KTi2TaO6 [P4mm], at 15 GPa by HSE03 (remark: not the ground state) -> calculated bandgap energy 0.0 eV
InGaAlP3 [P3m1] by PET-MAD-S 1.6+D3(BJ) (machine-learned potential) -> cell volume per atom 22 Å³ per atom
HgCd3S3Se [P3m1] by DFT (PBE) -> cell volume per atom 27 Å³ per atom
cristobalite-type AlPO4 [I-4] by r2SCAN meta-GGA -> Debye temperature derived from elastic moduli 422.9 K [lab value: AlPO4 (α-quartz type, P3121): Debye temperature 492.5 K (298 K, from elastic constants, ultrasonic pulse)]
TiSiC2 [R3m], +1.6% axial strain along [11-20] at fixed cross-section by HSE06+D3(BJ) (remark: doubtful: the k-points may have missed a band edge, or a crossing of bands) -> calculated bandgap energy 2.0 eV
α-quartz GeO2 by SevenNet-l3i5 (machine-learned potential) -> compression modulus 39 GPa [lab value: bulk modulus 26.5 GPa (quartz structure, isothermal, fitted pressure derivative 16.8, static compression)]
Ta4B3 [R3m], lattice parameters set to Ta4C3 values by DFT (PBE) -> calculated bandgap energy 0.0 eV
Ti3PtSi4 [Pm], under uniaxial strain of -2% in the [001] direction by DFT (PBEsol) -> density of states N(E) averaged over approximately EF ± 0.2 eV 0.651 states/eV per atom
CuAu-ordered Ga2SbAs [P-4m2] by DFT (PBEsol) -> cell volume per atom 26 Å³ per atom
SrB6 [Pm-3m] by DFT (PBE) -> VRH shear modulus G 110.6 GPa, VRH Young's modulus 265.4 GPa, stiffness matrix element C11 413.7 GPa, stiffness matrix element C12 14.22 GPa, stiffness matrix element C44 72.77 GPa, Voigt-Reuss-Hill Poisson ratio ν_VRH 0.200
CrF3 [R-3c], +2.4% isotropic strain within the (0001) plane by DFT (PBEsol) -> a 5.053 Å, c-axis lattice parameter 13.00 Å, volumetric mass density 3.778 g/cm3, mean distance to the closest neighbouring atom 1.908 Å, shortest F nearest-neighbour distance 1.908 Å, longest F bond length in the first coordination shell 1.908 Å [lab value: unstrained CrF3 (R-3c): a = 4.986, c = 13.214 Å (time-of-flight neutron powder diffraction), density 3.78 g/cm³ (specific gravity, anhydrous)]
TiHf [Pmm2] by BLYP -> heat of formation 0.0 eV atom⁻¹
KLaTi2O6 [P4/mmm] by DFT (PBEsol) -> compression modulus 190 GPa
MgSnSiO5 [Amm2], +0.8% uniaxial strain along [001] by r2SCAN meta-GGA -> E(ε) − E(0) 0.477 meV atom⁻¹, tension-positive uniaxial stress 1.715 GPa
BaSrHf2O6 [Fm-3m] by DFT-LDA -> me* 0.44 m₀
MgZn3O4 [Cm] by r2SCAN meta-GGA -> cell volume per atom 12 Å³ per atom